formula, space group, case, theory, remark, result, measured
SSeSi, #12, -, r2SCAN+rVV10, -, density ρ 2.93 g cm⁻³; energy relative to competing phases 15 meV/atom; E_coh 4.15 eV per atom, "SSeSi (phase not stated): density 2.67 g/cm³ (orthorhombic, shock-synthesised, X-ray density)"
BaO6TeV(10-12) slab, #163, -, r²SCAN, -, surface energy 0.62 J/m², -
BiSc3Te2, #71, -, r²SCAN, -, rigidity modulus 35 GPa; elastic modulus 90 GPa, -
NiO4Ta, #109, -, r²SCAN, -, bulk modulus B0 203 GPa, -
Se4SnSr2, #40, -, r2SCAN+rVV10, -, magnetic moment per atom 0.00 μB/atom, -
As4Ga4HgSe, #160, -, HSE06, -, calculated direct gap Eg^dir 0.99 eV, -
Sc4P3S, Cmmm, -, r2SCAN+rVV10, -, calculated band gap 0.00 eV, -
Ba3P6Si4, #11, -, HSE06, -, calculated band gap 1.06 eV, -
IrO2, P42/mnm, (110) surface, r²SCAN, -, surface energy 1.78 J/m², -
AgAuO2, P21/c, temperature: 300, HSE06, -, "lattice thermal conductivity along the most conductive direction at room temperature from the Boltzmann transport equation with HSE06 12.03 W/m-K; HSE06-BTE average κ_lat at room temperature with no isotope scattering 8.89 W/m-K; four-phonon scattering fraction for heat-carrying phonons at room temperature (BTE, HSE06) 20.4 %; phonon mean free path at which the normalized cumulative κL reaches 0.5 (BTE with HSE06, T = 300 K) 20.8 nm; a-axis lattice thermal conductivity at room temperature (BTE, HSE06) 7.77 W/m-K; lattice thermal conductivity along the b axis at room temperature from the Boltzmann transport equation with HSE06 7.07 W/m-K", -
Mg2SSe, #33, "temperature: 600, bands: hse06, carriers: electrons, doping: 19", "AMSET without the carriers' screening of phonons (r2SCAN's bands fitted to HSE06's, with spin-orbit coupling)", -, electron mobility at 600 K (AMSET) 47 cm² V⁻¹ s⁻¹; AMSET-calculated n-type mobility at 600 K along the axis with the second-highest mobility 47 cm² V⁻¹ s⁻¹; POP share of the total electron scattering rate at 600 K (pure crystal) 93 %; Fröhlich scattering rate for electrons in the pristine material at 600 K 138.1 per ps; electron drift mobility μ computed using AMSET at a carrier density of 10¹⁹ cm⁻³ and 600 K 36 cm² V⁻¹ s⁻¹; electrical conductivity σ calculated with AMSET for 10¹⁹ cm⁻³ electron doping at 600 K 57 S/cm, -
G-lanthanum disilicate(10-2) slab, #14, -, r²SCAN, -, surface energy 0.81 J/m², -
Cs2P2S6, #71, -, HSE06, -, calculated direct gap Eg^dir 2.84 eV; calculated band gap in the presence of spin-orbit coupling 2.82 eV, -
gamma-zirconium monohydride, #131, -, r²SCAN, -, magnetic moment per atom 0.00 μB/atom, -
BaCu2O3, #65, -, r2SCAN+U, -, largest site-resolved magnetic moment 0.57 μ_B; net magnetization 0.00 T; energy of the lowest non-ferromagnetic order relative to the ferromagnetic state -164 meV per magnetic atom, -
Fe2Ni, Cmcm, (151) surface, r²SCAN, -, electron work function 4.47 eV, -
As6Cu11O26, #2, -, r2SCAN+U, -, ΔEf -1.12 eV per atom, -
CN5O2Rb, #9, -, r2SCAN+rVV10, without LO-TO splitting, top zone-centre optical mode 1553 cm⁻¹, -
CdCu2SSe3Si, #8, -, Boltzmann equation in r2SCAN, -, "wave-like tunneling fraction of the lattice thermal conductivity at room temperature from the Boltzmann transport equation with r2SCAN 3.19 %; lattice thermal conductivity anisotropy ratio κ_max/κ_min at room temperature (BTE, r2SCAN) 1.19; lattice thermal conductivity along the least conductive direction at room temperature (BTE, r2SCAN) 2.91 W/m-K; r2SCAN BTE mode-averaged phonon linewidth normalized by frequency at room temperature 3.46 %; κl,avg (300 K, phonon BTE, r2SCAN) 3.24 W/m-K", -
TcNi6Ga, P4/mmm, -, r²SCAN, -, ΔEf -0.10 eV per atom, -
α-cesium monoantimonide, #19, -, Boltzmann equation in r2SCAN, -, r2SCAN BTE mode-averaged phonon linewidth normalized by frequency at room temperature 4.56 %, -
rock-salt magnesium sulfide, -, -, TASK, -, calculated min. direct gap minus Eg (TASK mGGA) 1.41 eV, -
F4SnZn, #36, -, r2SCANh, -, calculated direct gap Eg^dir 5.48 eV; density ρ 5.05 g cm⁻³; energy relative to competing phases 23 meV/atom, -
Co7Ir, #225, -, r²SCAN, -, rigidity modulus 106 GPa; elastic modulus 273 GPa, -
MoN3Na3, #9, -, r²SCAN, -, bulk modulus B0 58 GPa, -
In3Ni2Sc3, #189, -, r²SCAN, -, electrical resistivity at 300 K 33.4 uOhm cm, -
CRh3Sm, #221, -, r²SCAN, -, density ρ 10.70 g cm⁻³; energy relative to competing phases 1 meV/atom; DOS at the Fermi level 0.12 per eV per atom, -
SrLa2Mn6Ge6, I4/mmm, -, r²SCAN, -, density ρ 6.29 g cm⁻³; energy relative to competing phases 4 meV/atom; E_coh 4.09 eV per atom; DOS at the Fermi level 0.44 per eV per atom, -
Ca2O4Ti(111) slab, #55, -, r²SCAN, -, ionisation energy 4.79 eV, -
wurtzite-derived N4WZn3, -, -, HSE06, -, "lattice thermal conductivity along the most conductive direction at room temperature from the Boltzmann transport equation with HSE06 40.95 W/m-K; κL/κL,bulk for a grain size of 50 nm (HSE06, 300 K) 27.2 %", -
BaPd2Sn, Pmmn, -, r²SCAN, -, magnetic moment per atom 0.00 μB/atom, -
defect chalcopyrite cadmium indium telluride, #82, -, Boltzmann equation in r2SCAN+rVV10, -, "wave-like tunneling fraction of the lattice thermal conductivity at room temperature from the Boltzmann transport equation with r2SCAN 1.71 %; lattice thermal conductivity anisotropy ratio κ_max/κ_min at room temperature (BTE, r2SCAN) 1.10; lattice thermal conductivity along the least conductive direction at room temperature (BTE, r2SCAN) 2.57 W/m-K; r2SCAN BTE mode-averaged phonon linewidth normalized by frequency at room temperature 1.20 %; κl,avg (300 K, phonon BTE, r2SCAN) 2.66 W/m-K; mean phonon thermal conductivity κph at room temperature and 20 nm grain size calculated using r2SCAN with van der Waals corrections 0.900 W/m-K", thermal conductivity 1.2 W/(m K) (300 K)